DFT results

formula, symmetry, system, method, remark, K0 [GPa], lab value
elemental tin, "P6_3/mmc, No. 194", -, PET-OMat-S (machine-learned potential), -, 35, "Sn (β, I41/amd): bulk modulus = 58.2 GPa (293 K)"
CdGa5P4, R3m, -, SevenNet-0 (machine-learned potential), -, 56, -
WHfGeSiO8, "P-1, No. 2", -, PET-MAD-S 1.6 (machine-learned potential), -, 263, -
PbY3C, "Pm-3m, No. 221", in the La3PbC lattice, GGA-PBE, -, 30, -
YScAlN3, C2/m, -, PET-OMAD-S (machine-learned potential), -, 173, -
ScBSb2, "Cm, No. 8", -, MACE-MPA-0 (machine-learned potential), -, 42, -
TaNbN2, P-6m2, -, PET-OMat-S (machine-learned potential), -, 338, -
Hf3Sr4O10, "I4/mmm, No. 139", -, SevenNet-0 (machine-learned potential), -, 145, -
trigonal tellurium, "P3_121, No. 152", -, LAK, doubtful: it relaxed to a cell whose proportions differ from the given one's by over 8%, 14, "bulk modulus = 19.4 GPa (trigonal chain structure, high-pressure x-ray diffraction)"
AlGa2In2Sb5, "R3m, No. 160", -, PET-OMat-S (machine-learned potential), -, 42, -
La2Si3N4O3, P-421m, -, GGA-PBE, -, 149, -
CaZrCo10, P6/mmm, -, PET-OMat-S (machine-learned potential), -, 137, -
rock-salt LaP, Fm-3m, -, GGA-PBE, -, 71, bulk modulus = 67 GPa
Al2CuPt, "P4/mmm, No. 123", -, PET-OMat-S (machine-learned potential), -, 145, -
SnSSe, "P-3m1, No. 164", -, PET-OMat-S+D3(BJ) (machine-learned potential), -, 28, -
YIn3N4, Pm-3m, -, r²SCAN, -, 175, -
dilithium sulfide, "P6_3/mmc, No. 194", -, PBEsol+U, -, 43, Li2S (Fm-3m): bulk modulus = 52 GPa
PdCo3Si4, "R3, No. 146", -, GFN1-xTB (tight binding), -, 163, -
SnSi4C5, R3m, -, GFN1-xTB (tight binding), -, 200, -
SnGeSi6, "R3m, No. 160", -, LDA, -, 83, -
AlIrTi, "P3m1, No. 156", -, GGA-PBE, -, 162, -
Zr3NbO8, "Pmmm, No. 47", -, GGA-PBEsol, -, 262, -
AuCu3-type Ga3Sc, -, -, MACE-MPA-0 (machine-learned potential), -, 84, -
PbSiGe2, "Cm, No. 8", -, PET-OMat-S (machine-learned potential), -, 49, -
SrZrPt2Bi2, R3m, -, PET-MAD-S 1.6 (machine-learned potential), -, 65, -
Zr3HfO8, "C222, No. 21", -, GGA-PBE, -, 174, -
zinc tetraphosphide, "P2_1/c, No. 14", -, GGA-PBEsol, -, 68, -
MoSiC2, "P-4m2, No. 115", -, MACE-MPA-0 (machine-learned potential), -, 154, -
Al2GaYN4, "P2/m, No. 10", -, SevenNet-l3i5 (machine-learned potential), -, 214, -
L12 Au3Pd, -, -, SevenNet-l3i5 (machine-learned potential), -, 153, -
In2GaAlO6, P-6m2, -, GGA-PBEsol, -, 192, -
CoVSi, "F-43m, No. 216", -, GGA-PBE, -, 192, -